Task: estimate the DFT (LDA) result for Mg2Si (Fm-3m) (at 1.5 GPa).
Answer: cell volume per atom 19.9 Å^3/atom
In experiments on Mg2Si (Fm-3m) at ambient pressure, the volume is 21.34 Å³/atom (diffraction).

Task: estimate the r²SCAN+rVV10 result for Pd2CuIn (I4/mmm).
Answer: cell volume per atom 15.0 Å^3/atom

Q: What does HISS give for BaNi2Si2O7 (I4/mmm) (remark: not the ground state)?
A: The cell volume per atom is 9.7 Å^3/atom.

Task: estimate the DFT-PBEsol result for Ra2SrHf2O7 (I4/mmm).
Answer: cell volume per atom 15.8 Å^3/atom

Task: estimate the DFT (LDA) result for Ba2SnPbO6 (Fm-3m).
Answer: cell volume per atom 14.7 Å^3/atom

Task: estimate the DFT-HSE06 result for MgZn3S4 (Pm).
Answer: cell volume per atom 20.7 Å^3/atom

Task: estimate the GFN1-xTB (tight binding) result for In4BiN3 (P-43m).
Answer: cell volume per atom 22.7 Å^3/atom

Task: estimate the r²SCAN+D3(BJ) result for 1T-NbSe2 (P-3m1) (+0.75% uniaxial strain along [1-100]).
Answer: cell volume per atom 21.9 Å^3/atom
As measured, unstrained NbSe2 (P-6m2) has a volume of 21.56 Å³/atom (diffraction).

Task: estimate the TM result for Nb4SnC2P (P-6m2).
Answer: cell volume per atom 14.5 Å^3/atom

Task: estimate the DFT-HSE06 result for In6SbAs5 (Cm).
Answer: cell volume per atom 30.0 Å^3/atom

Task: estimate the PET-OMat-S (machine-learned potential) result for Ga5AlN2Sb4 (P3m1).
Answer: cell volume per atom 23.7 Å^3/atom

Task: estimate the DFT-r2SCAN result for KRhTe2 (R-3m).
Answer: cell volume per atom 28.2 Å^3/atom

Q: What does rSCAN give for BiScO3 (bismuth scandate) (R3c)?
A: The cell volume per atom is 13.7 Å^3/atom.
Measurements on BiScO3 (C2) find a volume of 13.73 Å³/atom (diffraction).

Q: What does AM05 give for Sc2AgGa (Fm-3m)?
A: The cell volume per atom is 19.0 Å^3/atom.

Task: estimate the DFT-r2SCAN result for w-boron nitride.
Answer: cell volume per atom 5.9 Å^3/atom
In experiments on BN (F-43m), the volume is 5.91 Å³/atom (diffraction).

Task: estimate the HSE12 result for Rh3Zn (P4/mmm).
Answer: cell volume per atom 13.5 Å^3/atom

Task: estimate the PET-MAD-S 1.6 (machine-learned potential) result for Hg3BeSe2Te2 (R3m).
Answer: cell volume per atom 29.4 Å^3/atom

Task: estimate the DFT-r2SCAN result for ScAsS3Se (P1).
Answer: cell volume per atom 25.1 Å^3/atom

Task: estimate the PET-OMAD-S (machine-learned potential) result for Y2Tl2SSe3 (P3m1).
Answer: cell volume per atom 27.0 Å^3/atom

Task: estimate the DFT-r2SCAN result for HfZrRu2Sb2 (P-4m2).
Answer: cell volume per atom 20.8 Å^3/atom

Task: estimate the PET-OMat-S (machine-learned potential) result for Sr4Pt (P2/m).
Answer: cell volume per atom 46.2 Å^3/atom

Q: What does PET-OMat-S (machine-learned potential) give for AuGeP (P3m1)?
A: The cell volume per atom is 17.9 Å^3/atom.

Q: What does OFR2 give for GePb2Si2C4Sn (P1) (-0.5% uniaxial strain along [001])?
A: The cell volume per atom is 16.1 Å^3/atom.

Task: estimate the SOGGA result for PdPtTe2 (C2/m).
Answer: cell volume per atom 20.9 Å^3/atom

Task: estimate the r²SCAN+rVV10 result for Hf2Ir2BiSb (P-4m2).
Answer: cell volume per atom 21.2 Å^3/atom

Task: estimate the DFT-HSE06 result for Ta2Nb2AsN3 (Pmm2).
Answer: cell volume per atom 12.2 Å^3/atom

Q: What does HSE06+D3(BJ) give for TaWSSe3 (P3m1)?
A: The cell volume per atom is 19.2 Å^3/atom.

Task: estimate the DFT-HSE06 result for ZrVN (P3m1).
Answer: cell volume per atom 13.0 Å^3/atom

Task: estimate the DFT-PBEsol result for LaMgGa2Al (I-4m2).
Answer: cell volume per atom 20.9 Å^3/atom

Task: estimate the DFT-HSE06 result for BeZn2S3 (P3m1).
Answer: cell volume per atom 17.9 Å^3/atom

Q: What does PET-OMat-S+D3(BJ) (machine-learned potential) give for InGaSe2Te (Cm) (-0.75% (001) biaxial strain)?
A: The cell volume per atom is 27.0 Å^3/atom.

Task: estimate the PBEsol+U result for Mg3Zn3S2Te2Se2 (Cm).
Answer: cell volume per atom 24.7 Å^3/atom